Computed values

## VBaO3 [Pm-3m]
r2SCAN+rVV10 results
formation energy: -3.04 eV atom⁻¹

## lanthanum cobaltite [P21/c]
r2SCAN+U results
formation energy: -2.55 eV atom⁻¹
experiment: LaCoO3 (R-3c): formation enthalpy = -1232 kJ/mol (powder, 298.15 K, acid solution calorimetry)